Simulation summary

crystal	space group	case	theory	atomic volume [Å³ per atom]	lab value
orthorhombic silicon(IV) selenide	Ibam, no. 72	P = 6 GPa	LDA	21.4	SiSe2 (Ibam) at ambient pressure: volume 28.25 Å³/atom (diffraction)
tetragonal BiAlO3	P4mm, no. 99	-	PBEsol	11.7	-